Crystal, Space group, Case, measured, Functional, Remark, Mean atomic volume [A^3/atom]
Mg2ZnO3, C2/m, -2% biaxial strain in the (010) plane, -, GGA-PBE, -, 9.5
CSi3, P3m1, -, -, r2SCAN meta-GGA, -, 14.7
cobalt(II) oxide (CoO), P4_2/mmc, -, CoO (Fm-3m): volume 9.71 Å³/atom (diffraction), revPBE, -, 10.0
α-GeSe, Pnma, -1% biaxial strain in the (100) plane, unstrained GeSe (Pnma): volume 22.57 Å³/atom (diffraction), rev-vdW-DF2, -, 23.2
sillimanite (Al2SiO5), -, biaxially strained by -0.8% in the (100) plane, unstrained Al2SiO5 (Pnma): volume 10.37 Å³/atom (diffraction), r2SCAN meta-GGA, -, 10.3
InAl3O6, R3, +1.2% biaxial strain in the (0001) plane, -, MACE-MPA-0 (machine-learned potential), -, 9.9
Ga2TeSe, P-6m2, "P-6m2 configuration, 30% heteroatomic pairs", -, PBE+D3(BJ), -, 27.3
face-centered cubic ruthenium, -, -, Ru (P63/mmc): volume 13.55 Å³/atom (diffraction), GGA-PBEsol, -, 13.4
LaTiO2Se, P4/mmm, -, -, MACE-MPA-0 (machine-learned potential), -, 16.1
Ti3Ta5C4, P3m1, "ε_[0001] = -1%, uniaxial", -, GGA-PBEsol, -, 13.0
PdNi6In5, Imm2, biaxially strained by +1% in the (001) plane, -, SevenNet-l3i5 (machine-learned potential), -, 17.2
K5SnAs3, P2_1/c, biaxially strained by +0.5% in the (001) plane, "unstrained K5SnAs3 (P21/c): volume 32.29 Å³/atom (293 K, diffraction)", GGA-PBEsol, -, 32.2
dhcp aluminum, -, pressurized to 3 GPa, Al (Fm-3m) at ambient pressure: volume 16.60 Å³/atom (diffraction), GGA-PBEsol, -, 15.8
SiGe, Imm2, biaxially strained by -0.5% in the (001) plane, -, GGA-PBEsol, -, 22.3
Sc2Ge2O5, P-3m1, -, -, vdW-DF-C09, -, 12.8
AgF, Pm-3m, +2% biaxial strain in the (001) plane, unstrained AgF (Fm-3m): volume 14.89 Å³/atom (diffraction), GGA-PBEsol, -, 13.1
TiReS3Se, P3m1, -, -, PBE+D3(BJ), -, 18.3
Na2CoMnO4, P2/c, -, -, PBE+U, -, 10.7
zinc-blende silicon carbide, -, -, volume 10.35 Å³/atom (diffraction), TPSS, -, 10.4
orthorhombic zinc silicon nitride, -, -, -, SevenNet-0 (machine-learned potential), -, 10.6
HfZr2TiO8, C222, "ε_[001] = +1.6%, uniaxial", -, r2SCAN meta-GGA, -, 13.6
Nb2Ni3Ga, P6_3/mmc, -, -, GGA-PBE, -, 13.6
La2NiCuSb4, P-4m2, -, -, PET-OMat-S (machine-learned potential), -, 24.7
Sr2TiSnO6, Pmm2, -, -, rigid-ion Morse (force field), doubtful, 12.8